Calculated properties

Mg5CaP4 (P-3m1)
functional: PBEsol
V/N: 20 Å³/atom

ordered Ba0.25Sr0.5Ca0.25Se (Cmmm)
functional: PBEsol
V/N: 30 Å³/atom

MgGeZn2S2O2 (Pmm2)
functional: PBEsol
V/N: 18 Å³/atom

RhIrMo2 (Cmmm)
functional: HISS
V/N: 14 Å³/atom

HgZnS2 (I-42d)
functional: PET-OMAD-S (machine-learned potential)
V/N: 22 Å³/atom

AuAgS2 (C2/m), -1% uniaxial strain along [100]
functional: LDA
V/N: 18 Å³/atom

Ag2PdHf3 (P4/mmm)
functional: TM
V/N: 19 Å³/atom

ordered Sr0.5Ca0.5GeSe2 (P2/m), +2.4% biaxial strain in the (001) plane
functional: PET-OMat-S (machine-learned potential)
V/N: 27 Å³/atom

LaCuSb2 (P4/nmm)
functional: PBEsol
V/N: 24 Å³/atom

V3C2N (C2/m)
functional: PBEsol
remark: doubtful: it relaxed to a cell whose proportions differ from the given one's by over 8%
V/N: 9 Å³/atom

MgLu3O (Pm-3m)
functional: PET-OMAD-S (machine-learned potential)
V/N: 20 Å³/atom

InZrSc2N (P4/mmm)
functional: r2SCAN
V/N: 18 Å³/atom

Al2Cd (Fm-3m)
functional: LDA
V/N: 20 Å³/atom

Al2SSe2 (I41md)
functional: r2SCAN
V/N: 27 Å³/atom

Al4Ga2AsSb5 (P3m1)
functional: BLYP
V/N: 31 Å³/atom

chalcopyrite zinc germanium nitride, -0.5% biaxial strain in the (001) plane
functional: PET-OMat-S+D3(BJ) (machine-learned potential)
V/N: 11 Å³/atom
expt.: unstrained ZnGeN2 (Pna21): volume 11.40 Å³/atom (diffraction)